formula, space group, system, functional, remark, result, lab value
huntite-type YGa3B4O12, R32, -, DFT (PBE), -, cell volume per atom 9.9 Å3/atom, -
PbGe2Te3, Immm, -, GLLB-SC, -, CBM effective mass 0.13 m₀, -
InGaSb2, P3m1, -, DFT (PBEsol), -, formation energy per atom -0.07 eV per atom, -
Nb3VSe4Te4, P3m1, -, PBE+D3(BJ), -, lattice parameter a 3.495 angstrom; unit-cell edge length c 25.26 angstrom; mass density 7.182 g cm⁻³; average nearest-neighbor distance ⟨dNN⟩ 2.659 angstrom; shortest center-to-vertex distance in the Nb coordination polyhedron 2.600 angstrom; largest Nb–ligand distance in the first coordination shell 2.771 angstrom, -
Sc3AlO6, R3, -, SevenNet-l3i5 (machine-learned potential), -, c44 85.45 GPa; polycrystalline Poisson's ratio ν (Hill average) 0.296; isotropic aggregate VP 8.651 km s⁻¹; polycrystalline shear wave velocity 4.655 km s⁻¹; Debye temperature ΘD from the average sound velocity 694.0 K, -
Cd2SnGeO6, R3, -, PET-MAD-S 1.6 (machine-learned potential), -, cell volume per atom 12.1 Å3/atom, -
Mn3AlC, Pm-3m, [110] axis strained uniaxially by -2.4%, rSCAN, -, density of states within about 0.2 eV of the Fermi energy 0.750 states/eV per atom; spin polarization P close to the Fermi level -13.88 %; largest atomic spin magnetic moment 2.445 μ_B, "unstrained Mn3AlC (perovskite type, Pm-3m): ordered moment = 1.25 μB (for Mn)"
Sn2ZnTe3, P-3m1, -, PET-OMAD-S (machine-learned potential), -, cell volume per atom 27.9 Å3/atom, -
In7AlP3Sb5, P3m1, +2.4% biaxial strain in the (0001) plane, PET-OMAD-S (machine-learned potential), -, cell volume per atom 31.2 Å3/atom, -
orthorhombic platinum silicide, -, "(001) biaxial strain, ε = -2.4%", DFT (PBE), -, cell volume per atom 15.0 Å3/atom, unstrained PtSi (Pnma): volume = 14.79 Å³/atom (diffraction)
lanthanum chromite, Pm-3m, -, DFT (LDA), not the ground state, largest atomic spin magnetic moment 2.808 μ_B, "LaCrO3 (perovskite, Pnma): ordered moment = 2.8 μB (for Cr)"
CdZnGe2O6, R3, with the lattice vectors of CdZnSn2O6, revPBE, -, calculated band gap 0.56 eV, -
Zn3S2Se, P3m1, "(11-20) biaxial strain, ε = -2.4%", PBE+D3(BJ), -, calculated lowest direct band-gap energy E_dir 1.519 eV, -
CdZnBr2I2, Pmm2, -, PET-OMAD-S+D3(BJ) (machine-learned potential), -, cell volume per atom 31.4 Å3/atom, -
gupeiite (triiron silicide), -, -, DFT (PBE), -, mass density 7.389 g cm⁻³; average nearest-neighbor distance ⟨dNN⟩ 2.426 angstrom; lattice parameter a 5.602 angstrom; mean distance d_avg of the 8 nearest atoms from the Si site 2.426 angstrom, "density = 7.25 g/cm³ (D0_3, from lattice parameters), a = 5.655 Å (BiF3 type (D03))"
Zr2CSe, P63/mmc, with the lattice vectors of Zr2CS, TPSS, -, density of states within about 0.2 eV of the Fermi energy 0.182 states/eV per atom, -